* chromium tribromide (R-3, no. 148): GGA-PBEsol theoretical band gap 1.38 eV; vs measured: optical gap = 1.68 eV (4.2 K, optical absorption)